Experimentally, Sr3B2O6 (R-3c) has a = 9.043, c = 12.566 Å (diffraction). With DFT-r2SCAN, we obtain for Sr3B2O6 [R-3c] a lattice parameter a of 9.075 angstrom, a lattice constant c of 12.52 angstrom, a mass density of 4.244 g/cc and an average distance from each atom to its closest neighbor of 1.693 angstrom.